| formula | space group | case | measured | theory | remark | result |
|---|---|---|---|---|---|---|
| trigonal CdBe₅S₃Te₃ | #156 | - | - | PET-OMAD-S (machine-learned potential) | without LO-TO splitting | ω_max(Γ) 607 cm^-1 |
| niningerite (MgS) | - | - | - | MACE-MPA-0 (machine-learned potential) | - | modulus of rigidity (Hill average) 49.29 GPa; E_VRH 121.2 GPa; elastic stiffness c11 131.4 GPa; elastic stiffness c12 46.28 GPa; elastic stiffness c44 54.34 GPa; ν_H 0.230 |
| B2 MgAg | #221 | 8 GPa | MgAg (Pm-3m) at ambient pressure: volume = 16.85 Å³/atom (diffraction) | PET-OMAD-S (machine-learned potential) | - | mean atomic volume 16.1 A^3/atom |
| CsCl-type MgPd | #221 | - | volume = 15.78 Å³/atom (diffraction) | DFT (LDA) | - | mean atomic volume 15.0 A^3/atom |
| monoclinic PtPdNi₂ | #12 | uniaxial strain ε = -1% along [100] | - | SevenNet-l3i5 (machine-learned potential) | - | mean atomic volume 13.5 A^3/atom |
| Be4La2YScO10 | P1 | - | - | PET-OMat-S (machine-learned potential) | - | mean atomic volume 11.2 A^3/atom |
| monoclinic SnSiO₄ | #14 | uniaxial strain ε = +1% along [100] | - | TPSS | - | theoretical lowest direct bandgap 2.103 eV |
| orthorhombic Si₇C₆Ge | #44 | uniaxial strain ε = +1.6% along [001] | - | PET-OMat-S (machine-learned potential) | - | mean atomic volume 11.7 A^3/atom |
| tetragonal InGaY₂N₄ | #111 | +0.75% biaxial strain parallel to (100) | - | PBE0@PBE | - | theoretical lowest direct bandgap 2.216 eV |
| Ag6Cr2O8BrCl | P4mm | - | - | DFT (LDA) | - | lattice constant a 7.169 angstrom; c lattice constant 5.206 angstrom; ρ_calc 6.172 g cm⁻³; nearest-neighbor distance averaged over all atoms 1.996 angstrom |
| trigonal Cd₄Zn₂SSe₅ | #156 | - | - | MACE-MPA-0 (machine-learned potential) | - | bulk elastic modulus 46 GPa |
| cubic K₃CuO₂ | #224 | 4 GPa | - | WC | - | theoretical band-gap energy 0.00 eV |